Computed values

CuAlCOCl4 (P-1), -0.5% uniaxial strain along [100] by r²SCAN+D3(BJ) → lattice constant a 6.658 Å, cell length b 6.913 Å, unit-cell parameter c 8.493 Å, ρ 2.362 g cm⁻³, mean nearest-neighbour (NN) spacing 1.847 Å, shortest Cu nearest-neighbour distance 1.801 Å [measured: CuAlCOCl4 (P-1): a = 6.875, b = 7.009, c = 8.736 Å (single crystal, 298 K, single-crystal X-ray diffraction, on the paper's own axes)]